crystal & space group & case & functional & remark & b lattice parameter [Å] & experiment \\
\hline
C$_{22}$H$_{16}$N$_2$ & P2$_1$/c & at 0.5 GPa & HSE06+D3 & doubtful: two programs disagree under rVV10 & 7.421 & C22H16N2 (P21/c): a = 9.059, b = 7.515, c = 12.102 Å (single crystal, 120 K, single-crystal X-ray diffraction, on the paper's own axes) \\